DFT results

According to MACE-MPA-0 (machine-learned potential), ordered Hf3Ga0.5Al0.5 (P-6m2, hexagonal) has an energy of formation of -0.23 eV per atom. According to r²SCAN, TiVN2 (R-3m) (-1.2% uniaxial strain along [11-20]) has a lattice constant c of 14.45 Å, a density of 5.835 g/cm³, a mean distance to the nearest neighbour of 2.075 Å, a shortest distance from Ti to its first shell of neighbours of 2.084 Å, a longest distance from Ti to its first shell of neighbours of 2.096 Å and a mean transverse strain of 0.299 %. At the r²SCAN level, the Ti-Mn-Ir-Ru compound TiMnIrRu (P-43m, cubic) shows a volume of 14.3 Å³ per atom. According to PBEsol, MgPd6In (P4/mmm) has an elastic constant C33 of 190.4 GPa, an elastic constant C44 of 74.33 GPa, a Poisson's ratio (Hill average) of 0.373, a longitudinal speed of sound in a polycrystal of 4.578 km/s, a transverse speed of sound in a polycrystal of 2.060 km/s and an elastic Debye temperature of 278.8 K. According to PBEsol, the Ta-Ti-Cr-Pt compound Ta3TiCr2Pt2 (I4mm, tetragonal) (cell parameters taken from Ta3TiMo2Pt2) has a calculated band gap of 0.00 eV. At the HISS+SOC level, Hf3GeO8 (I-42m) shows a volume of 10.7 Å³ per atom. According to r²SCAN, cadmium tin copper oxide (CdSnCu2O4) (Pmm2, orthorhombic) has a density of states within about 0.2 eV of the Fermi level of 0.165 states/eV per atom, a spin polarisation near the Fermi level of -8.03 % and a largest spin moment on one atom of 0.585 μB. At the MS-PBEl level, TiMo3S2Te6 (P3m1, trigonal) (remark: doubtful: it includes the strain energy of another functional's geometry) shows an energy of formation of -0.43 eV per atom. At the r²SCAN level, the Co-Al compound Co2Al3 (P-3m1, trigonal) ((11-20) biaxial strain, ε = -1%) shows a strain normal to the (11-20) plane of 0.656 %. As measured, Pd (Fm-3m) has a volume of 14.75 Å³/atom (diffraction). At the GFN1-xTB (tight binding) level, Pd shows a volume of 15.8 Å³ per atom. According to LDA, a sheet of BiOI has an electron affinity of 4.88 eV. At the PBEsol level, Sc4Sb2BiP (P-3m1) shows a bulk modulus of 77 GPa. Experimentally, PtS (tetragonal, B17, P42/mmc) has an optical gap of 0.8 eV (polycrystal). According to HSE06, platinum sulfide (PtS) (F-43m, cubic) has a calculated band gap of 0.00 eV. When Sc2O3 (Ia-3) is measured, the volume is 11.92 Å³/atom (diffraction). At the PBEsol level, scandium oxide (Sc2O3) (R-3c, rhombohedral) shows a volume of 11.5 Å³ per atom. At the PET-MAD-S 1.6 (machine-learned potential) level, Nb5Ni2 (I4/mmm) shows a volume of 16.0 Å³ per atom. At the HSE06 level, SnSi7C2Ge6 (R3m) (remark: doubtful: it includes the strain energy of another functional's geometry) shows an energy of formation of 0.26 eV per atom. According to SCAN, Cs3PSeS2 (Cm, monoclinic) (Cm ordered phase, 33% dissimilar pairs) (remark: doubtful: it includes the strain energy of another functional's geometry) has an energy relative to the Cm order with 67% unlike pairs of 0.093 meV/atom. At the PBEsol level, the Mn-Pd-Pt-Ni compound MnPd3PtNi3 (P-4m2, tetragonal) (remark: doubtful) shows a volume of 12.9 Å³ per atom. At the rVV10 level, C18H14O2Se2 (P-1, triclinic) shows a lowest optical phonon at the zone centre (negative if imaginary) of 43.37 cm⁻¹. According to r²SCAN, the Ca-In compound Ca2In (P-62m, hexagonal) has an energy of formation of -0.45 eV per atom. According to HSE06, Nb7Ru (I4/mmm) has a density of states within about 0.2 eV of the Fermi level of 0.678 states/eV per atom, a shear modulus (Hill average) of 60.62 GPa, a Young's modulus (Hill average) of 165.4 GPa, an elastic constant C11 of 274.3 GPa, an elastic constant C12 of 188.8 GPa and an elastic constant C13 of 148.2 GPa. At the PBEsol level, LiLa2CuO2S2 (P-4m2, tetragonal) shows a static permittivity of 18.9. According to optPBE-vdW, TiVMo2N4 (P3m1) has a density of states within about 0.2 eV of the Fermi level of 0.487 states/eV per atom. In experiments on unstrained U3Sb4 (Th3P4 type, I-43d), the saturation moment per atom is 0.686 μB. According to MS1, Th3P4-type U3Sb4 ((111) biaxial strain, ε = +2.4%) has a net moment of 0.94 μB per atom.